{"compound": "CaZrP", "space_group": "P4/nmm, tetragonal", "system": "(001) slab, 7.7 Å thick layer", "method": "mBEEF", "remark": "doubtful: it includes the strain energy of another functional's geometry", "surface energy [J/m²]": 0.5}
{"compound": "Si", "space_group": "Ia-3", "system": "Bi substituting for Si, 3.12% Bi", "method": "hybrid DFT (HSE06)", "computed highest occupied to lowest unoccupied eigenvalue gap [eV]": 0.000}
{"compound": "Zr3O", "space_group": "P6322, hexagonal", "system": "zinc incorporated on the zirconium sublattice (ZnZr), 1/18 substitution", "method": "DFT (r2SCAN)", "a-axis length [angstrom]": 5.646, "c-axis lattice parameter [angstrom]": 5.186, "mean dopant-site bond length (CN = 2) [angstrom]": 2.694, "volumetric strain based on volume per atom [%]": -0.658}
{"compound": "Cr3C2", "space_group": "R-3c, rhombohedral", "method": "mBEEF", "density of states within about 0.4 eV of the Fermi energy [states/eV per atom]": 1.048}
{"compound": "TaCo2Al", "space_group": "Fm-3m", "method": "DFT (PBEsol)", "density of states within about 0.4 eV of the Fermi energy [states/eV per atom]": 0.535, "DOS spin polarization near EF [%]": 0.48, "largest local spin magnetic moment μ_spin [μB]": 0.988, "measured": "ordered moment 0.75 μB (for Co)"}
{"compound": "Cd3Zn6Se3AsTe5", "space_group": "Cm", "system": "far pair", "method": "DFT (r2SCAN)", "remark": "doubtful: the reference from which the result counts may be unsound", "E_int of the pair (< 0 for attraction) [eV]": 0.030}
{"compound": "V4NiGa", "space_group": "Cmmm, orthorhombic", "system": "(010) slab, 6.2 Å thick layer", "method": "DFT (LDA)", "E_vac − EF [eV]": 5.5}
{"compound": "CoPdNi4", "space_group": "P4mm, tetragonal", "method": "DFT (r2SCAN)", "c13 [GPa]": 165.6, "c33 [GPa]": 276.4, "c44 [GPa]": 127.8, "largest local spin magnetic moment μ_spin [μB]": 2.066, "Poisson's ratio from the Hill-averaged bulk and shear moduli": 0.307, "polycrystalline longitudinal sound velocity [km s⁻¹]": 5.848}
{"compound": "Ba5InAl5", "space_group": "P-6m2, hexagonal", "system": "tin incorporated on the aluminum sublattice (SnAl) (4-fold site), 1/15 substitution", "method": "HSE03", "density of states within about 0.4 eV of the Fermi energy [states/eV per atom]": 0.562}
{"compound": "PdZn3", "space_group": "I4/mmm, tetragonal", "system": "(100) slab, 9.4 Å thick layer", "method": "SG4", "remark": "doubtful", "density of states within about 0.2 eV of the Fermi energy [states/eV per atom]": 0.251}
{"compound": "SrCaAu4Al2", "space_group": "C2/m, monoclinic", "method": "DFT (LDA)", "density of states within about 0.4 eV of the Fermi energy [states/eV per atom]": 0.431}
{"compound": "K2NiO2", "space_group": "I4/mmm, tetragonal", "system": "(110) slab, 5.5 Å thick layer", "method": "hybrid DFT (HSE06)", "computed energy gap [eV]": 4.0}
{"compound": "Cs2LiCrBr6", "space_group": "P-3m1, trigonal", "system": "(10-10) slab, 19.3 Å thick layer", "method": "PBEsol+DMFT", "largest long-lived d-shell local moment in the paramagnetic state [μB]": 3.163, "maximum equal-time d-shell moment [μB]": 3.333}
{"compound": "Ba2Bi2S5", "space_group": "C2/m", "system": "(100) surface, 11.8 Å film", "method": "DFT (PBEsol)", "surface energy [J/m²]": 0.3}
{"compound": "SrPd4In", "space_group": "F-43m, cubic", "system": "cobalt incorporated on the palladium sublattice (CoPd), 1/16 substitution", "method": "DFT (r2SCAN)", "density of states within about 0.4 eV of the Fermi energy [states/eV per atom]": 0.416, "DOS spin polarization near EF [%]": -12.02, "net spin magnetisation per cell [μB]": 2.439, "largest local spin magnetic moment μ_spin [μB]": 2.068}
{"compound": "SrP2", "space_group": "P21/c, monoclinic", "system": "(001) slab, 5.9 Å thick layer", "method": "sX-LDA", "electron affinity (EA) [eV]": 3.3}
{"compound": "delta-SrSiO3", "system": "lutetium incorporated on the strontium sublattice (LuSr) (site 3 of 3), 1/6 substitution", "method": "r²SCAN+rVV10", "substitution energy E_sub [eV]": 1.7}
{"compound": "Ni2TeSe3", "space_group": "C2/m, monoclinic", "method": "rev-vdW-DF2", "cell volume per atom [Å3/atom]": 19}
{"compound": "Ti3Se", "space_group": "Cmcm, orthorhombic", "method": "DFT (r2SCAN)", "cell volume per atom [Å3/atom]": 16}
{"compound": "Ti2CrAg", "space_group": "P4/mmm, tetragonal", "method": "DFT (r2SCAN)", "formation energy [eV atom⁻¹]": 0.1}
{"compound": "In5AlAs6", "space_group": "Pm, monoclinic", "system": "neutral vacancy on the arsenic sublattice (VAs) (site 3 of 6), pure-element reservoirs, 24-atom supercell", "method": "DFT (r2SCAN)", "formation enthalpy [eV]": 2.8}
{"compound": "Ag3PSe4", "space_group": "Pmn21, orthorhombic", "system": "(100) slab, 3.9 Å thick layer", "method": "rVV10", "electron affinity (EA) [eV]": 4.3}
{"compound": "Fe2CoAl", "space_group": "F-43m", "system": "Ge substituting for Al, 1 in 8", "method": "SevenNet-l3i5 (machine-learned potential)", "substitution energy E_sub [eV]": 0.5}
{"compound": "Ta3Mo2Rh", "space_group": "Cmmm", "system": "(010) surface, 20.1 Å film", "method": "vdW-DF-cx", "E_vac − EF [eV]": 4.5}